First-principles data

r2SCAN meta-GGA predicts that rutile magnesium fluoride has a volume of 11 Å³ per atom. Experiment gives MgF2 (P42/mnm) a volume of 10.88 Å³/atom (diffraction).

r²SCAN+rVV10 predicts that CuGa2AsTe2 (I-4m2) has a volume of 25 Å³ per atom.

r2SCAN meta-GGA predicts that Dy6In2C (Fm-3m, No. 225) has a volume of 26 Å³ per atom.

GGA-PBEsol gives AlHf4N3 (P63/mmc, No. 194) a volume of 13 Å³ per atom.

r2SCAN meta-GGA gives Al2Se3 (Cc) a volume of 25 Å³ per atom. In the lab, Al2Se3 (Cc) shows a volume of 24.63 Å³/atom (diffraction).

r²SCANh predicts that SrZn2O3 (Pmn21, No. 31) has a volume of 14 Å³ per atom.

r2SCAN meta-GGA predicts that NbCo2B (P21/c, No. 14) has a volume of 11 Å³ per atom.

r2SCAN meta-GGA predicts that Gd4TiO4Se4 (C2/m, No. 12) has a volume of 20 Å³ per atom. Experimentally, it has a volume of 19.56 Å³/atom (diffraction).

HSE06 hybrid DFT predicts that K2CuP (Cmcm, No. 63) has a volume of 27 Å³ per atom.

r²SCAN+rVV10 gives RbLiBeTe2 (I-4m2) a volume of 27 Å³ per atom.

GGA-PBEsol predicts that ScCoRu (Imma) has a volume of 14 Å³ per atom.

r²SCAN+rVV10 predicts that Rb2PuSe3 (C2/m, No. 12) has a volume of 33 Å³ per atom.

r2SCAN meta-GGA predicts that Ra8In8O19 (Cm, No. 8) has a volume of 18 Å³ per atom.

r²SCAN+rVV10 predicts that La6TcCo (P-31m, No. 162) has a volume of 31 Å³ per atom.

r²SCAN+rVV10 predicts that Sr3In2P4 (Pnnm, No. 58) has a volume of 27 Å³ per atom.

r2SCAN meta-GGA gives Ba4Ti3O10 (Fmm2, No. 42) a volume of 14 Å³ per atom.

r²SCAN+rVV10 predicts that AuAlSe2 (I-42d, No. 122) has a volume of 24 Å³ per atom.

r2SCAN meta-GGA predicts that Ba3IrO6 (C2/m) has a volume of 17 Å³ per atom.

r2SCAN meta-GGA predicts that KBaGdWO6 (F-43m, No. 216) has a volume of 15 Å³ per atom.

r2SCAN meta-GGA gives PbFCl-type lanthanum fluoride selenide a volume of 21 Å³ per atom.

r²SCANh gives X2-scandium oxyorthosilicate a volume of 12 Å³ per atom.

r2SCAN meta-GGA predicts that Dy2PdCu (P21/m, No. 11) has a volume of 22 Å³ per atom.

r²SCAN+U gives KCuO (I4/mmm, No. 139) a volume of 20 Å³ per atom. Experimentally, KCuO (I4/mmm) has a volume of 19.82 Å³/atom (diffraction).

HSE06 hybrid DFT gives La3Au3Sb4 (I-43d, No. 220) a volume of 26 Å³ per atom.

r2SCAN meta-GGA predicts that MgZn4Te5 (I-4, No. 82) has a volume of 30 Å³ per atom.

r²SCAN+rVV10 gives lead polonide (Fm-3m, No. 225) a volume of 36 Å³ per atom. In experiments on it, the volume is 35.77 Å³/atom (diffraction).

r²SCAN+U predicts that Pr2MnZrO6 (P21/c) has a volume of 14 Å³ per atom.

r2SCAN meta-GGA gives CaSmAl4 (F-43m, No. 216) a volume of 21 Å³ per atom.

HSEsol gives Sr2CdO2Cl2 (C2/m, No. 12) a volume of 21 Å³ per atom.

r2SCAN meta-GGA gives TiP-type HfAs a volume of 20 Å³ per atom.

HSE06+D3 gives YInS3 (Cmc21, No. 36) a volume of 25 Å³ per atom.

r2SCAN meta-GGA predicts that YPt2Al2 (P4/nmm) has a volume of 18 Å³ per atom.